Calculations on Ni6NAsBi2 [Fm-3m] with DFT-PBEsol yield a ΔHf of 0.01 eV/atom.
With TPSSh, we obtain for ordered Cd0.625Hg0.375S [P3m1] (P3m1 site ordering, fraction of unlike pairs = 12%) (remark: doubtful: it includes the strain energy of another functional's geometry) an energy relative to the P3m1 ordering with 25% unlike pairs of -0.494 meV atom⁻¹.
With vdW-DF-cx, we obtain for CrPd9Ag2 [P4/mmm] (nonmagnetic calculation) a calculated VBM–CBM gap of 0.00 eV.
With DFT-r2SCAN, we obtain for MoNi2Cu [P4/mmm] a ΔHf of 0.03 eV/atom.
With r²SCAN+D3(BJ), we obtain for C2H7NS [Cc] an atomic volume of 9.3 Å³/atom. Measurements on it find a volume of 9.54 Å³/atom (193 K, diffraction).
With r²SCAN+D3(BJ), we obtain for TiH4 [C2/c] (2 GPa) an atomic volume of 6.2 Å³/atom.
With SevenNet-0 (machine-learned potential), we obtain for TiFePb2O6 [Fm-3m] (remark: without LO-TO splitting) a maximum zone-center phonon frequency (no LO-TO splitting) of 633 cm-1.
With vdW-DF-cx, we obtain for Y2TiIrSi2 [P-4m2] a magnetization M of 0.15 μB per atom.
Calculations on Na2ScBiSe2S2 [P2/m] (+0.5% biaxial strain in the (001) plane) with DFT-PBEsol yield an E_onset (α = 10 μm⁻¹) of 2.269 eV, a reflectivity at 589 nm of 35.04 %, a n at 589 nm of 3.896, an extinction coefficient at 589 nm of 0.150, a n at 193 nm of 1.105 and an extinction coefficient at 193 nm of 1.420.
With DFT-PBEsol, we obtain for vacancy-ordered double perovskite Cs2TeBr6 [Fm-3m] (-0.75% uniaxial strain along [001]) an elastic strain energy of 0.097 meV atom⁻¹ and a uniaxial stress (tension positive) of -0.095 GPa.
Calculations on Mn7Ga2O6 [C2/m] with r²SCAN+rVV10 (remark: doubtful: it includes the strain energy of another functional's geometry) yield a ΔHf of -1.48 eV/atom.
Calculations on C14H12F12I2N2 [P-1] (at 6 GPa) with HSE06+D3(BJ) (remark: doubtful) yield a hole effective mass (harmonic mean over directions) of 3.081 m0.
With PBEsol+SOC, we obtain for chromous oxide [P42/mmc] (in the CuO lattice) a magnetization M of 1.52 μB per atom.
With DFT-PBEsol, we obtain for Mn2NiIn3 [P4/mmm] ((110) in-plane biaxial strain of +2%) a magnetization M of 1.03 μB per atom.
Calculations on double perovskite La2FeCoO6 [R-3] (-2.25% uniaxial deformation along [0001], cell otherwise fixed) with DFT-r2SCAN yield a magnetization M of 0.50 μB per atom.
Calculations on HfVSb [I4/mmm] (+0.5% biaxial strain in the (110) plane) with DFT-PBEsol yield a density of states within about 0.2 eV of the Fermi energy of 0.562 states/eV per atom, an elastic strain energy of 1.046 meV atom⁻¹ and an average in-plane stress (tensile positive) of 1.724 GPa.
With rev-vdW-DF2, we obtain for germanium(II) sulfide [Amm2] a reflectivity at 589 nm of 46.75 %, a n at 589 nm of 4.866, an extinction coefficient at 589 nm of 1.463, a n at 193 nm of 1.282 and an extinction coefficient at 193 nm of 2.302. In the lab, GeS (Pnma) shows a refractive index of 3.5 (single crystal, 298 K, zero-frequency limit, electronic part only).
With PET-MAD-S 1.6 (machine-learned potential), we obtain for Hf5Al2N3 [R-3m] a wavenumber of the lowest-lying optical phonon at the Brillouin zone centre (negative if imaginary) of 54.22 cm-1.
With DFT-PBEsol, we obtain for Na2CaBe2F8 [R-3m] a calculated VBM–CBM gap of 7.02 eV.
Calculations on Zr3O [R-3c] (under uniaxial strain of +0.75% in the [11-20] direction) with SCAN+rVV10 yield a calculated VBM–CBM gap of 0.00 eV.
Calculations on Sr2Zn3Cd5 [P-4m2] with PET-MAD-S 1.6 (machine-learned potential) (remark: without LO-TO splitting) yield a maximum zone-center phonon frequency (no LO-TO splitting) of 182 cm-1.
With DFT-HSE06, we obtain for IrSn4 [Ccce] ((010) in-plane biaxial strain of -3.6%) a calculated VBM–CBM gap of 0.00 eV. In experiments on unstrained IrSn4 (I41/acd), the band gap is 0 eV (a metal, no gap).
Calculations on CoPt2Cu3 [Pmmm] ((001) in-plane biaxial strain of +1.5%) with DFT-PBEsol (remark: doubtful) yield a magnetocrystalline anisotropy per atom (positive favours an easy axis over an easy plane) of 0.040 meV atom⁻¹.
Calculations on Sn3Ge2Si7 [P3m1] (-1% biaxial strain in the (11-20) plane) with r²SCAN+SOC yield a calculated smallest direct gap of 0.246 eV.
Calculations on HfAuAg [I4mm] with optB86b-vdW+SOC yield a density of states within about 0.2 eV of the Fermi energy of 0.530 states/eV per atom.
With DFT-r2SCAN, we obtain for HfMoSn2S8 [C2/m] (+1.6% (001) biaxial strain, out-of-plane dimension fixed) an average nearest-neighbor distance ⟨dNN⟩ of 2.493 angstrom, a smallest first-neighbour distance of hafnium of 2.548 angstrom and a maximum distance from Hf to its first-shell neighbors of 2.555 angstrom.
With r²SCAN+rVV10, we obtain for CaFeNiSi2 [F222] a ΔHf of -0.49 eV/atom.
Calculations on TaIrCu4 [F-43m] with DFT (LDA) yield an atomic volume of 12.1 Å³/atom.
Calculations on Sr2RhAl [R3m] with DFT-PBEsol yield an atomic volume of 32.1 Å³/atom.
Calculations on PbSiAs2 [I-42d] with PET-MAD-S 1.6 (machine-learned potential) yield a wavenumber of the lowest-lying optical phonon at the Brillouin zone centre (negative if imaginary) of 31.38 cm-1.
Calculations on Cs3NaS2 [P-4m2] with PBEsol0 yield a calculated VBM–CBM gap of 3.15 eV.
With PET-MAD-S 1.6 (machine-learned potential), we obtain for magnesium hexafluorostannate [P4/mmm] (P4/mmm site ordering, fraction of unlike pairs = 67%) an energy difference ΔE with respect to the Fm-3m ordered configuration of 80.46 meV atom⁻¹.